Si2GeO6 (space group C2) was studied in rigid-ion Morse (force field), where its average volume per atom equals 14 Å^3/atom. Within DFT (PBEsol), Fe9PtNi2 (space group P4/mmm) (at 5 GPa) is found to have an average volume per atom of 11 Å^3/atom. CoNiSi4 (space group R-3m) was studied in SevenNet-l3i5 (machine-learned potential), where its average volume per atom equals 13 Å^3/atom. Experimentally, SnS (Fm-3m) has a volume of 24.39 Å³/atom (diffraction). NaCl-type SnS was studied in MACE-MPA-0 (machine-learned potential), where its average volume per atom equals 25 Å^3/atom.